First-principles data

| Crystal | Symmetry | Method | Result | experimental value |
|---|---|---|---|---|
| GeVAsO6 | P312 | PBEsol+DMFT | largest persistent d-electron local moment in the paramagnet 0.262 Bohr magnetons; maximum equal-time d-shell moment 1.496 Bohr magnetons; QP mass enhancement 1.256 | - |
| tetragonal Ti₃Ag | P4/mmm | HSE | average volume per atom 17.2 Å³/atom | volume = 17.31 Å³/atom (diffraction) |